trigonal ZrSn3S6Te2 (P3m1, #156) was studied in HSE06+D3(BJ), where its volume equals 23.4 Å³/atom.
SrNiRuGe2 (I-4m2) was studied in HSE06 (remark: without LO-TO splitting), where its highest zone-center phonon frequency equals 286 cm-1.
AlInAsBi (Pmm2) was studied in HSE06, where its shear modulus (Hill average) equals 27.26 GPa, its Young's modulus (Hill average) equals 69.41 GPa, its Poisson's ratio (Hill average) equals 0.273, its longitudinal speed of sound in a polycrystal equals 3.848 km/s, its transverse speed of sound in a polycrystal equals 2.150 km/s and its elastic Debye temperature equals 229.4 K.
trigonal In4P2AsSb (P3m1, #156) was studied in r2SCAN+D3(BJ), where its theoretical band gap equals 0.00 eV.
monoclinic Au4AgIn (C2/m, #12) (uniaxially strained by +0.8% along [001]) was studied in HSE06, where its density of states within about 0.2 eV of the Fermi level equals 0.268 states/eV per atom, its energy relative to the unstrained cell equals 0.371 meV/atom and its uniaxial stress, positive in tension equals 0.652 GPa.
Within HSE06, Na2SrSnTe4 (I-42m) is found to have a theoretical band gap of 1.16 eV.
rhombohedral TiS2 (titanium disulphide) (R3m, #160) was studied in LDA, where its volume equals 17.5 Å³/atom. In experiments on TiS2 (C2/m), the volume is 39.12 Å³/atom (diffraction).
Within LDA, monoclinic Ge5SSeTe3 (Cm, #8) (under biaxial strain of -2% in the (001) plane) is found to have a theoretical smallest direct gap of 0.412 eV.
Within evGW0@r2SCAN, full-Heusler Ba2AuSb is found to have a theoretical band gap of 1.15 eV.
Within rVV10, monoclinic TiSeTe (C2/m, #12) (at the lattice parameters of HfSeTe) is found to have a lowest optical phonon at the zone centre (negative if imaginary) of 59.05 cm⁻¹.
cubic PdAl2 (Fm-3m, #225) was studied in r2SCAN, where its bulk modulus equals 121 GPa.
InGaAl2N4 (Pmm2) was studied in DD-r2SCANH, where its theoretical smallest direct gap equals 3.556 eV.
Within PET-MAD-S 1.6 (machine-learned potential), triclinic ZnIn3PTe3Se (P1, #1) is found to have a volume of 30.7 Å³/atom.
Within HSE03, tetragonal Nb2RuMo2 (I4/mmm, #139) is found to have a theoretical band gap of 0.00 eV.
Within MACE-MPA-0 (machine-learned potential), rhombohedral MgHgZn3Te5 (R3m, #160) is found to have a lowest optical phonon at the zone centre (negative if imaginary) of 22.94 cm⁻¹.
Cu2AgAu (P2/m) (on the lattice of Pd2AgAu) was studied in MS-PBEl, where its theoretical band gap equals 0.00 eV.
Within PBEsol, tetragonal Au5Cu4 (I4/mmm, #139) is found to have a volume of 14.6 Å³/atom.
cubic MnFeNiGa (F-43m, #216) was studied in PBEsol+SOC, where its net magnetic moment equals 1.01 μB/atom. When MnFeNiGa (F-43m) is measured, the saturation moment per atom is 0.8625 μB (5 K, SQUID magnetometry).
Within HSE06, orthorhombic Zn3SSeTe (Imm2, #44) is found to have a theoretical band gap of 2.12 eV.
monoclinic TaNbV3 (Cm, #8) (at 9 GPa) was studied in HSE12s, where its volume equals 14.5 Å³/atom.
A15 Nb3Au was studied in HISS, where its lowest optical phonon at the zone centre (negative if imaginary) equals -45.04 cm⁻¹.
Within r2SCAN+D3(BJ)-ATM, monoclinic Y3Ga5O4 (C2, #5) is found to have a density of states within about 0.4 eV of the Fermi level of 0.270 states/eV per atom.
Within LDA, trigonal In5GaSe3S3 (P3m1, #156) is found to have a hole mass (harmonic mean over directions) of 0.149 m_e.
monoclinic HgN2 (C2/m, #12) was studied in PBEsol, where its hole mass (harmonic mean over directions) equals 0.493 m_e.